Computed values

strontium indium oxide [Pnma], biaxially strained by +0.8% in the (001) plane / DFT-PBEsol / mean atomic volume: 13 Å^3/atom [expt.: unstrained SrIn2O4 (Pnma): volume = 13.10 Å³/atom (diffraction)]
bismuth selenide bromide [P21/m] / PBEsol+D3(BJ) / mean atomic volume: 30 Å^3/atom
hexagonal close-packed titanium, biaxially strained by +2.4% in the (10-10) plane / HISS / mean atomic volume: 18 Å^3/atom [expt.: unstrained Ti (P63/mmc): volume = 17.64 Å³/atom (diffraction)]
V5Ru [Cmmm] / SG4 / mean atomic volume: 13 Å^3/atom
TiGeO4 [I-4m2], biaxially strained by -2% in the (001) plane / DFT-PBEsol / mean atomic volume: 11 Å^3/atom
molybdenum, biaxially strained by -0.8% in the (110) plane / vdW-DF-cx / mean atomic volume: 15 Å^3/atom [expt.: unstrained Mo (Im-3m): volume = 15.59 Å³/atom (diffraction)]
Cs2Ni3Se4 [Fmmm] / DFT-r2SCAN / mean atomic volume: 27 Å^3/atom
Ta2TiN3 [Amm2] / DFT-PBEsol / mean atomic volume: 10 Å^3/atom